DFT results

formula; symmetry; system; observed; functional; remark; m_e* [m_e]
tetragonal SrMoO4; I41/a, tetragonal; at p = 16 GPa; -; TASK; -; 3.37
tetragonal In2CS; I-42d, tetragonal; -; -; WC; -; 0.06
monoclinic C6H5NSe3; P21/m, monoclinic; at p = 1 GPa; -; HSE06+D3(BJ); -; 1.47
RbMgCuTe2; I-4m2; -; -; DFT-LDA; -; 0.15
trigonal Mg5ZnSe3Te3; P3m1, trigonal; ε_biax = +0.75% in the (11-20) plane; -; r²SCAN; -; 0.20
tetragonal ordered Mg0.5Cd0.5SiAs2; I-4, tetragonal; -; -; r²SCAN; -; 0.19
bismuthinite (Bi2S3); Pnma; +3% biaxial strain in the (100) plane; Bi2S3 (Pnma): electron mass 0.76 m_e (polycrystal, 3.4e+19 carriers per cm³, 295 K); rev-vdW-DF2; -; 0.38
monoclinic La2YAu3O6; C2/m, monoclinic; -; -; BLYP; doubtful; 0.44
rhombohedral CsInS2; R-3m, rhombohedral; in the CsScS2 lattice; -; WC; doubtful; 0.35
rhombohedral ordered Cs0.5K0.5InF3; R3, rhombohedral; ε_biax = +0.8% in the (10-10) plane; -; DFT-LDA; doubtful; 0.67
rhombohedral Cu3AsSe3; R3c, rhombohedral; -; -; GGA-PBEsol; doubtful: the gap is so narrow that the bands may be inverted; 0.34
ScAgSe2; R-3m; -; -; r²SCAN; -; 1.07
tetragonal FeGa3; P42/mnm, tetragonal; [100]–[001] shear strain: +6.75%; -; GLLB-SC; -; 1.21
orthorhombic GaSc2N3; Imm2, orthorhombic; -; -; r²SCAN; -; 0.72
triclinic MnC18N5H16O4; P-1, triclinic; uniaxial [001] strain of +4.5%; -; mBEEF; doubtful; 3.14
hexagonal LiAgC2; P-6m2, hexagonal; (0001) biaxial strain, ε_∥ = +3%, ε_⊥ = 0; -; MN15-L; -; 0.37
rhombohedral RbBrCl2; R-3m, rhombohedral; (0001) biaxial strain, ε_∥ = +2%, ε_⊥ = 0; -; rMGGAC; -; 1.44
LuAgOSe; P4/nmm; -; -; GGA-PBEsol; -; 0.15
triclinic Se2S; P1, triclinic; ε_biax = -3.6% in the (001) plane; -; rev-vdW-DF2; -; 0.29
rhombohedral LaRhH6; R-3m, rhombohedral; -; -; vdW-DF3-opt1; doubtful; 0.54
orthorhombic ordered Ba0.25Ca0.75Te; Cmmm, orthorhombic; -; -; GGA-PBEsol; doubtful; 0.35
orthorhombic BaP2O4H4; Ccce, orthorhombic; uniaxial [001] strain of -0.5%; -; r2SCAN+D4; -; 0.72
monoclinic SnC2O4; C2/c, monoclinic; ε_biax = -0.5% in the (001) plane; -; rev-vdW-DF2; -; 4.09
hexagonal InAlS3; P63/mmc, hexagonal; (10-10) biaxial strain, ε_∥ = +2%, ε_⊥ = 0; -; GGA-PBEsol; -; 0.12
triclinic C3S8; P-1, triclinic; -; -; GAM; -; 2.28
ZrGeO4; I41/a; -1.5% biaxial strain in the (001) plane; -; TM; -; 1.05
tetragonal AgGeSeF; P4/nmm, tetragonal; -; -; r²SCAN; -; 0.60
monoclinic Ag2HfSe3; C2/m, monoclinic; -; -; r²SCAN; -; 1.88
tetragonal CuC4N6; P42/mnm, tetragonal; in the MnC4N6 lattice; -; DFT-LDA; doubtful; 8.12
orthorhombic ordered In0.5Al0.5Sb0.5As0.5; Pmm2, orthorhombic; in the InGaSbAs lattice; -; GGA-PBEsol; -; 0.04
cubic Cs2InBiBr6; Fm-3m, cubic; -; -; r²SCAN; -; 0.16
triclinic C6H11NSe5; P1, triclinic; at p = 2 GPa; -; r2SCAN+D3(BJ); -; 1.33